Computed values

wurtzite InAs (P63mc) was studied in GGA-PBE, where its lattice parameter a equals 4.356 Å, its c-axis lattice parameter equals 7.158 Å, its density equals 5.357 g/cm^3 and its nearest-neighbor distance averaged over all atoms equals 2.671 Å. As measured, it has a = 4.274 Å (wurtzite). As measured, InAs (cubic, F-43m) has a density of 5.67 g/cm³ (298 K).
GeSi5C2 (R3m) (+2% biaxial strain in the (0001) plane) was studied in GFN1-xTB (tight binding) (remark: doubtful: it relaxed to a cell whose proportions differ from the given one's by over 8%), where its E<sub>strained</sub> − E<sub>unstrained</sub> equals 7.359 meV per atom and its average in-plane stress (tensile positive) equals 3.778 GPa.
GaAl<sub>4</sub>BN<sub>6</sub> (P3m1) was studied in HSE06@PBE, where its calculated minimum vertical band gap equals 4.811 eV.
alpha-LiSiNO was studied in vdW-DF-C09, where its calculated bandgap energy equals 5.39 eV.
Mg<sub>6</sub>S<sub>5</sub>Se (P3m1) was studied in PBE+D3(BJ), where its calculated minimum vertical band gap equals 2.840 eV.
lead metastannate (PbSnO<sub>3</sub>) (P4mm) was studied in GGA-PBEsol, where its atomic volume equals 13.7 Å^3/atom. When PbSnO3 (Fd-3m) is measured, the volume is 15.39 Å³/atom (diffraction).
Within PBEsol+D3, ordered HgS<sub>0.25</sub>Te<sub>0.75</sub> (Pmm2) is found to have a calculated bandgap energy of 0.00 eV.
PtSnV<sub>2</sub>Se<sub>8</sub> (P3m1) (biaxially strained by -2% in the (0001) plane) was studied in rev-vdW-DF2, where its (0001) out-of-plane strain equals 2.192 %.
ordered Mg<sub>0.5</sub>Hg<sub>0.5</sub>Se (P6<sub>3</sub>mc) was studied in HSE06@PBE, where its calculated minimum vertical band gap equals 1.008 eV.
Within PET-MAD-S 1.6+D3(BJ) (machine-learned potential), tin monoxide (SnO) (Pmn2<sub>1</sub>) is found to have an atomic volume of 19.3 Å^3/atom. Experiment gives SnO (P4/nmm) a volume of 17.46 Å³/atom (diffraction).
Within HSE03, ScGe<sub>2</sub>SbTe<sub>5</sub> (P3m1) (biaxially strained by +3% in the (0001) plane) is found to have a calculated minimum vertical band gap of 0.523 eV.
CdIn<sub>2</sub>SnO<sub>6</sub> (P-6m2) was studied in LDA (remark: doubtful: it includes the strain energy of another functional's geometry), where its formation energy from the elements equals -1.55 eV atom⁻¹.
Hf2ZrGeO8 (P2) was studied in r²SCAN, where its mean Zr-site bond distance (CN = 6) equals 2.092 Å.
Within GGA-PBEsol, Li8PbO6 (R-3) (-2% biaxial strain in the (11-20) plane) is found to have a conduction-band effective mass of 0.70 m_e.
ordered HfSn<sub>0.5</sub>Si<sub>0.25</sub>Ge<sub>0.25</sub>O<sub>4</sub> (Pmmm) (under uniaxial strain of +0.5% in the [010] direction) was studied in GGA-PBE, where its hole eff. mass (directional harmonic avg.) equals 1.752 m_e, its E<sub>strained</sub> − E<sub>unstrained</sub> equals 0.252 meV per atom and its longitudinal stress in uniaxial tension (+) or compression (−) equals 1.549 GPa.
Within PW91, Sr2TaSnO6 (P4/mmm) (remark: doubtful) is found to have a N(E) within ~0.2 eV of E<sub>F</sub> of 0.117 states/eV per atom.
ordered GaTe<sub>0.25</sub>Se<sub>0.25</sub>S<sub>0.5</sub> (P3m1) was studied in r2SCAN+rVV10, where its hole eff. mass (directional harmonic avg.) equals 0.274 m_e.
gamma-InSe (R3m) was studied in PBE+D3(BJ), where its lattice parameter a equals 4.045 Å, its c-axis lattice parameter equals 24.88 Å, its density equals 5.478 g/cm^3 and its nearest-neighbor distance averaged over all atoms equals 2.664 Å. Experimentally, InSe (R3m) has a = 4.002, c = 24.961 Å (γ, single crystal) and a density of 5.53 g/cm³ (rhombohedral).
Within GGA-PBEsol, CrPt<sub>2</sub>CoO<sub>4</sub> (C2/m) (biaxially strained by -1.5% in the (001) plane) (remark: doubtful) is found to have a N(E) within ~0.2 eV of E<sub>F</sub> of 0.160 states/eV per atom, a spin polarization around the Fermi energy of -6.96 %, a maximum local spin moment of 2.663 μ_B and an E<sub>strained</sub> − E<sub>unstrained</sub> of 6.687 meV per atom.
GeSiO4 (C2) (at 9 GPa) was studied in GGA-PBEsol, where its atomic volume equals 12.3 Å^3/atom.
Within MACE-MPA-0 (machine-learned potential), manganese silicon nitride (MnSiN<sub>2</sub>) (Pna2<sub>1</sub>) is found to have an atomic volume of 11.1 Å^3/atom. In the lab, MnSiN2 (Pna21) shows a volume of 10.83 Å³/atom (diffraction).
MgZnO2 (Pmn21) (-2.4% uniaxial strain along [001], other dimensions held) was studied in GGA-PBE, where its lowest q = 0 optical phonon frequency ν<sub>opt</sub> (minus sign if imaginary) equals 74.29 1/cm.
MoHfCN (P4/mmm) was studied in SevenNet-l3i5 (machine-learned potential), where its B<sub>0</sub> equals 280 GPa.
Pb<sub>3</sub>STe<sub>2</sub> (Cmmm) was studied in GGA-PBEsol, where its density equals 8.095 g/cm^3, its nearest-neighbor distance averaged over all atoms equals 3.061 Å, its lattice parameter a equals 6.301 Å, its unit-cell edge length b equals 18.79 Å and its c-axis lattice parameter equals 6.300 Å.
Rb<sub>4</sub>TiPtBr<sub>12</sub> (P-3m1) was studied in optB86b-vdW, where its calculated minimum vertical band gap equals 1.312 eV.
VMoSi2 (Pmmm) was studied in GGA-PBE, where its formation energy from the elements equals -0.17 eV atom⁻¹.
Ba<sub>3</sub>Ti<sub>2</sub>SnO<sub>9</sub> (Cmmm) was studied in r2SCAN+D3(BJ)-ATM, where its formation energy from the elements equals -3.14 eV atom⁻¹.
Within GW (G0W0@PBEsol), aluminum tantalate (AlTaO<sub>4</sub>) (P-4m2) (in the ScTaO<sub>4</sub> lattice) is found to have a calculated bandgap energy of 4.26 eV.
Cs<sub>4</sub>PdNiAs<sub>4</sub> (C2/m) was studied in LAK (remark: doubtful: it includes the strain energy of another functional's geometry), where its formation energy from the elements equals -0.57 eV atom⁻¹.
Ba2YNbO6 (P4/mmm) (P4/mmm order with 67% unlike pairs) was studied in revPBE, where its atomic volume equals 16.0 Å^3/atom. Experiment gives Ba2YNbO6 (Fm-3m) a volume of 14.99 Å³/atom (diffraction).
ordered MgSe<sub>0.5</sub>S<sub>0.5</sub> (P6<sub>3</sub>mc) was studied in GGA-PBEsol, where its calculated bandgap energy equals 2.68 eV.
Ga4N3As (Pmm2) was studied in r²SCAN (remark: doubtful: it includes the strain energy of another functional's geometry), where its formation energy from the elements equals -0.34 eV atom⁻¹.